DFT results

Crystal  Space group  System  Functional  Remark  Result  observed
CaSb2Ti  R-3m  Zr_Ti defect, 1 in 7  r2SCAN meta-GGA  -  density of states within about 0.4 eV of the Fermi energy 0.395 states/eV per atom  -
ordered MoP1.5As0.5  Cm  (010) facet, 7.9 Å film  HSE06 hybrid DFT  doubtful: it includes the strain energy of another functional's geometry  surface energy per unit area 2.53 J/m^2  -
Ta2Si (ditantalum silicide)  Pnma  (100) facet, 16.8 Å film  HSE06 hybrid DFT  -  density of states within about 0.2 eV of the Fermi energy 0.388 states/eV per atom  -
wurtzite InSb  P63mc  -  HSE06 hybrid DFT  -  cell volume per atom 35.0 A^3/atom  InSb (F-43m): volume 33.98 Å³/atom (diffraction)
AgBiMg  F-43m  (110) facet, 11.7 Å film  DFT (PBEsol)  -  density of states within about 0.2 eV of the Fermi energy 0.231 states/eV per atom  -
Se2TeY4  R-3m  P_Se defect, 12.5% P  OFR2  -  density of states within about 0.4 eV of the Fermi energy 0.618 states/eV per atom  -
monoclinic Ba$_{2}$BiO$_{6}$Ta  -  Al substitutional on Bi, sublattice concentration 1/4  HSE06 hybrid DFT  -  calculated widest band gap in the vicinity of the Fermi level 4.026 eV; calculated gap between the highest occupied and lowest unoccupied levels 4.026 eV  Ba2BiO6Ta (R-3): band gap 3.2 eV (film, 40 nm, optical absorption)
C2OTi6  P42/mnm  -  MACE-MPA-0 (machine-learned potential)  -  cell volume per atom 12.8 A^3/atom  -
CrIr6Mn  P-6m2  -  SevenNet-0 (machine-learned potential)  -  bulk elastic modulus 289 GPa  -
Pd3Sc2Zr  P4/mmm  B_i[0] defect, 24-atom cell  HISS  -  density of states within about 0.4 eV of the Fermi energy 0.516 states/eV per atom  -
N2PU2  P-3m1  (11-20) facet, 3.7 Å film  DFT-LDA  -  net spin moment 0.58 Bohr magnetons per atom  -
V5Pd  C2/m  Nb substituting for V (site 2 of 3), 1 in 20  vdW-DF2  doubtful: it includes the strain energy of another functional's geometry  substitutional energy 0.28 eV  -